Computed values

Compound, Symmetry, Case, Functional, Remark, Average volume per atom [Å³ per atom], lab value
In5NiMn4, #123, -, PET-OMat-S (machine-learned potential), -, 17, -
WMn3O6, #148, "ε_[11-20] = -1.5%, uniaxial", rSCAN, not the ground state, 12, unstrained WMn3O6 (R-3): volume = 11.96 Å³/atom (diffraction)
L12 Co3Ta, #221, "ε_[111] = +1.5%, uniaxial", PET-OMAD-S (machine-learned potential), -, 12, unstrained Co3Ta (Pm-3m): volume = 12.36 Å³/atom (diffraction)
Ta4Ru2NiPdSn4, I-4, -, r²SCAN+rVV10, -, 19, -
LaZnAl2Ga, I4mm, -, DFT-r2SCAN, -, 20, -
WAs, #62, -, DFT-r2SCAN, -, 16, -
GaCe, #166, -, OFR2, -, 21, -
Y3PBi2, P-3m1, -, DFT-PBEsol, -, 27, -
Ag6Ta7, #166, -, EAM (force field), -, 18, -
MgHg2ZnTe4, R3m, -, WC, -, 32, -
C3H12GaN, #160, at 4 gigapascals, rev-vdW-DF2, -, 8, "C3H12GaN (R3m) at ambient pressure: volume = 9.78 Å³/atom (150 K, diffraction)"
Cr2B3, #63, "ε_[010] = -0.5%, uniaxial", DFT-PBEsol, -, 8, unstrained Cr2B3 (Cmcm): volume = 8.10 Å³/atom (diffraction)
AlAuSe2, #160, -, PBEsol+D3(BJ), -, 24, -
SnSc2ZnO6, #146, -, rigid-ion Morse (force field), -, 11, -
TiAlO3, Pnma, +3% uniaxial strain along [010], DFT-r2SCAN, -, 9, -
W5Ta2, #166, -, DFT-PBEsol, -, 16, -
GeCl3F3Si, #12, at 1 gigapascals, HSE06+D3, -, 22, -
AgFe2S4, #227, -, SevenNet-0 (machine-learned potential), not the ground state, 17, -
TiSiGe, #43, "ε_[100] = +1%, uniaxial", DFT (LDA), -, 14, -
Pt2TaS2Se4, #156, -, rev-vdW-DF2, -, 21, -
NbGaF8, #65, -, rev-vdW-DF2, doubtful: two programs disagree under rev-vdW-DF2, 13, -
UO2Br, Cmcm, +2.4% uniaxial strain along [100], optB86b-vdW+U, -, 22, unstrained UO2Br (Cmcm): volume = 20.63 Å³/atom (diffraction)
AsNS2Cl6, Immm, -, r²SCAN+D3(BJ), -, 24, -
Au6TaSb, #123, -, TM, -, 18, -